Simulation summary

Formula, Space group, System, experiment, Functional, Remark, Result
IrPd3, P-6m2, at 2 GPa, -, DFT-LDA, -, density of states at the Fermi level 1.740 states/eV per atom
Fe2CoNi, "P4/mmm, no. 123", -, -, PET-OMat-S (machine-learned potential), without LO-TO splitting, maximum zone-center phonon frequency (no LO-TO splitting) 252 cm-1
CoCu3, R-3m, -, -, AM05, -, N(E) within ~0.2 eV of EF 0.693 states/eV per atom; Fermi-surface average of vF 4.184 10⁵ m/s; spin polarization around the Fermi energy -52.19 %; maximum site-projected spin moment 1.476 Bohr magnetons
2H-copper indium oxide, -, -, -, r2SCANh, -, calculated smallest direct gap 1.984 eV
CaCH2S3Cl, "C2/m, no. 12", -, -, SevenNet-0 (machine-learned potential), doubtful: it relaxed to a cell whose proportions differ from the given one's by over 8%, average volume per atom 19.7 Å^3/atom
Rb4Ca3CdCl12, Im-3m, +1.5% uniaxial strain along [001], -, DFT-LDA, -, volumetric mass density 2.943 g/cm3; average nearest-neighbor distance 2.798 Å; shortest center-to-vertex distance in the Cd coordination polyhedron 2.548 Å; maximum distance from Cd to its first-shell neighbors 2.599 Å; avg. transverse strain εT -0.229 %
GaAlN2, "P3m1, no. 156", -, -, SevenNet-0 (machine-learned potential), -, average volume per atom 11.2 Å^3/atom
3R-copper aluminum oxide, -, -, "hole mass 0.9 m_e (delafossite 3R, single crystal, in the basal plane, 300 K, ARPES)", SCAN, doubtful, direction-averaged hole mass mh (harmonic mean) 2.239 m_e
CSi2O6, "C222, no. 21", -, -, DFT-LDA, doubtful: it includes the strain energy of another functional's geometry, E_form -2.42 eV per atom
Fe2Co3Pt3, "P-4m2, no. 115", -, -, r2SCAN meta-GGA, -, calculated energy band gap 0.00 eV
cubic perovskite cesium cadmium bromide, -, -, volume 30.28 Å³/atom (diffraction), DFT-LDA, -, average volume per atom 31.2 Å^3/atom
GeBiSb3S7, "P3m1, no. 156", -, -, r2SCAN+rVV10, -, calculated energy band gap 0.65 eV